Calculated properties

ScGaSb2 in P3m1 / DFT-PBEsol / elastic stiffness coefficient c44 -2.01 GPa
ordered Sc1.5Ga0.5YN3 in R3 / PET-OMAD-S (machine-learned potential) / elastic stiffness coefficient c44 98.48 GPa / ν (Hill average) 0.324 / aggregate compressional wave velocity VP 7.005 km/s / transverse acoustic velocity vT in polycrystalline form 3.578 km/s / Debye temperature from elastic constants 494.6 K
3R-AgInO2 / PET-OMat-S (machine-learned potential) / elastic stiffness coefficient c44 9.84 GPa
L12 PdPt3 / DFT-PBEsol / elastic stiffness coefficient c44 92.17 GPa / ν (Hill average) 0.377 / aggregate compressional wave velocity VP 4.356 km/s / transverse acoustic velocity vT in polycrystalline form 1.934 km/s / Debye temperature from elastic constants 264.4 K
Sn in P63/mmc / DFT-r2SCAN / elastic stiffness coefficient c44 21.63 GPa / ν (Hill average) 0.256 / estimated Vickers hardness (empirical correlation) 3.843 GPa / aggregate compressional wave velocity VP 3.730 km/s / transverse acoustic velocity vT in polycrystalline form 2.136 km/s / Debye temperature from elastic constants 215.3 K [measured: Sn (I41/amd): Poisson's ratio = 0.33 (293 K, annealed), transverse speed of sound = 1.67 km/s (298 K); Sn (bct, I41/amd): Vickers hardness = 5 kgf/mm² (annealed); Sn (phase not stated): longitudinal speed of sound = 3.32 km/s (bulk (plate) velocity); Sn (white, I41/amd): Debye temperature = 199 K (calorimetric, low-temperature limit)]
bcc Ba / DFT-PBEsol / elastic stiffness coefficient c44 11.28 GPa / ν (Hill average) 0.219 / aggregate compressional wave velocity VP 2.136 km/s / transverse acoustic velocity vT in polycrystalline form 1.282 km/s / Debye temperature from elastic constants 108.8 K [measured: C44 = 9.5 GPa (single crystal), Poisson's ratio = 0.276 (bcc (A2)), longitudinal speed of sound = 2.16 km/s, transverse speed of sound = 1.28 km/s, Debye temperature = 110 K (low temperature)]
TaNb4CN4 in P-6m2 / PET-OMAD-S (machine-learned potential) / elastic stiffness coefficient c44 164.9 GPa
Ge2TiSnO6 in R3m / MACE-MPA-0 (machine-learned potential) / elastic stiffness coefficient c44 15.13 GPa
ordered Cd0.5Zn0.5GeO3 in R3 / MACE-MPA-0 (machine-learned potential) / elastic stiffness coefficient c44 18.57 GPa / ν (Hill average) 0.307 / aggregate compressional wave velocity VP 4.967 km/s / transverse acoustic velocity vT in polycrystalline form 2.619 km/s / Debye temperature from elastic constants 390.4 K
Ga5P3As2 in R3m / SevenNet-l3i5 (machine-learned potential) / elastic stiffness coefficient c44 31.02 GPa
ordered InAs0.6Sb0.4 in R3m / MACE-MPA-0+D3(BJ) (machine-learned potential) / elastic stiffness coefficient c44 14.92 GPa
ordered MgS0.5Se0.5 in P-4m2 / PET-OMAD-S+D3(BJ) (machine-learned potential) / elastic stiffness coefficient c44 19.39 GPa / ν (Hill average) 0.389 / aggregate compressional wave velocity VP 5.061 km/s / transverse acoustic velocity vT in polycrystalline form 2.161 km/s / Debye temperature from elastic constants 253.8 K
Mo2SiN in P4/mmm / PET-OMat-S (machine-learned potential) / elastic stiffness coefficient c44 12.55 GPa / ν (Hill average) 0.403
CoPtNi6 in P4/mmm / EAM (force field) / elastic stiffness coefficient c44 112.3 GPa / ν (Hill average) 0.330 / aggregate compressional wave velocity VP 5.111 km/s / transverse acoustic velocity vT in polycrystalline form 2.577 km/s / Debye temperature from elastic constants 384.9 K
Zr2CIn MAX phase in P63/mmc / SevenNet-0 (machine-learned potential) / elastic stiffness coefficient c44 41.37 GPa / ν (Hill average) 0.346 / aggregate compressional wave velocity VP 5.021 km/s / transverse acoustic velocity vT in polycrystalline form 2.435 km/s / Debye temperature from elastic constants 307.6 K
Ta2MoCN2 in P-6m2 / PET-OMat-S (machine-learned potential) / elastic stiffness coefficient c44 167.7 GPa / ν (Hill average) 0.261 / aggregate compressional wave velocity VP 6.741 km/s / transverse acoustic velocity vT in polycrystalline form 3.833 km/s / Debye temperature from elastic constants 573.0 K
ordered Cd0.5Zn0.5S in P3m1 / MACE-MPA-0 (machine-learned potential) / elastic stiffness coefficient c44 18.02 GPa
Ti6ZnSn in P-6m2 / PET-OMAD-S (machine-learned potential) / elastic stiffness coefficient c44 68.13 GPa / ν (Hill average) 0.266 / aggregate compressional wave velocity VP 5.859 km/s / transverse acoustic velocity vT in polycrystalline form 3.309 km/s / Debye temperature from elastic constants 429.9 K
Ti3W3C2N4 in P3m1 / MACE-MPA-0 (machine-learned potential) / elastic stiffness coefficient c44 95.29 GPa / ν (Hill average) 0.367 / aggregate compressional wave velocity VP 5.969 km/s / transverse acoustic velocity vT in polycrystalline form 2.737 km/s / Debye temperature from elastic constants 426.8 K
HfW2MoN4 in P-3m1 / PET-MAD-S 1.6 (machine-learned potential) / elastic stiffness coefficient c44 252.9 GPa / ν (Hill average) 0.248 / aggregate compressional wave velocity VP 6.373 km/s / transverse acoustic velocity vT in polycrystalline form 3.687 km/s / Debye temperature from elastic constants 557.7 K
Pt / DFT-PBE / elastic stiffness coefficient c44 62.22 GPa [measured: C44 = 76 GPa (fcc)]
Pb2NCl in R-3m / PET-MAD-S 1.6 (machine-learned potential) / elastic stiffness coefficient c44 24.70 GPa / ν (Hill average) 0.384 / aggregate compressional wave velocity VP 3.058 km/s / transverse acoustic velocity vT in polycrystalline form 1.329 km/s / Debye temperature from elastic constants 157.4 K
Ba2PbGeO6 in P4/mmm / MACE-MPA-0 (machine-learned potential) / elastic stiffness coefficient c44 67.66 GPa / ν (Hill average) 0.255 / aggregate compressional wave velocity VP 5.325 km/s / transverse acoustic velocity vT in polycrystalline form 3.056 km/s / Debye temperature from elastic constants 414.6 K
ordered Sn0.1Si0.9 in R3m / DFT-PBE / elastic stiffness coefficient c44 47.35 GPa / ν (Hill average) 0.240 / estimated Vickers hardness (empirical correlation) 7.506 GPa / aggregate compressional wave velocity VP 7.162 km/s / transverse acoustic velocity vT in polycrystalline form 4.187 km/s / Debye temperature from elastic constants 495.2 K